DFT results

calcium gold germanide CaAu4Ge (space group Pmma) by r2SCAN -> mean atomic volume 20 Å³ per atom
sodium mercury iridium oxide Na3Hg2IrO6 (space group C2/m) by r2SCAN -> mean atomic volume 13 Å³ per atom
PaNpO4 (space group P4/mmm) by r2SCAN -> mean atomic volume 14 Å³ per atom
Y5Ru4Sn (space group P4/mmm) by r2SCAN -> mean atomic volume 21 Å³ per atom
Ba4GdIr3O12 (space group C2/m) by r2SCAN -> mean atomic volume 15 Å³ per atom
barium molybdenum oxide Ba2MoO5 (space group P1) by r2SCAN -> mean atomic volume 19 Å³ per atom
potassium dysprosium holmium selenide K2DyHoSe4 (space group P2/m) by r²SCAN+rVV10 -> mean atomic volume 28 Å³ per atom
Ba2SnGeSe5 (space group Cmc21) by r²SCAN+rVV10 -> mean atomic volume 30 Å³ per atom
intermetallic Ba2Au3ZnGa4 (space group P-4m2) by r2SCAN -> mean atomic volume 23 Å³ per atom
scandium indium sulfide Sc3InS (space group Pm-3m) by r2SCAN -> mean atomic volume 22 Å³ per atom
cobalt arsenide CoAs2 (space group Pbca) by r2SCAN -> mean atomic volume 15 Å³ per atom; vs experiment: CoAs2 (P21/c): volume = 15.42 Å³/atom (diffraction)
LaIrCuIn5 (space group Imm2) by r2SCAN -> mean atomic volume 22 Å³ per atom
GeI2O6F2 (space group P21) by r²SCAN+rVV10 -> mean atomic volume 13 Å³ per atom
intermetallic CaY2Ag6 (space group P6/mmm) by r2SCAN -> mean atomic volume 22 Å³ per atom
thallium strontium plutonium chloride Tl2SrPuCl8 (space group P2/m) by r²SCAN+rVV10 -> mean atomic volume 29 Å³ per atom
MoB2O6 (space group Ibam) by r2SCAN -> mean atomic volume 11 Å³ per atom
BaSr7 (space group Fm-3m) by r2SCAN -> mean atomic volume 59 Å³ per atom
scandium palladium phosphide Sc2Pd8P (space group Immm) by r2SCAN -> mean atomic volume 16 Å³ per atom
lanthanum iridium tin silicide La2Ir4SnSi3 (space group P-4m2) by r2SCAN -> mean atomic volume 19 Å³ per atom
nickel gallium selenide NiGa2Se4 (space group P1) by r2SCAN -> mean atomic volume 24 Å³ per atom
intermetallic La2HfFe9 (space group R-3m) by r2SCAN -> mean atomic volume 16 Å³ per atom
Sn3Bi (space group P4/mmm) by r²SCAN+rVV10 -> mean atomic volume 30 Å³ per atom
thallium cerium neptunium sulfide Tl3CeNp2S6 (space group C2/m) by r²SCAN+rVV10 -> mean atomic volume 27 Å³ per atom
K2Sb2Te3Se (space group P1) by r²SCAN+rVV10 -> mean atomic volume 37 Å³ per atom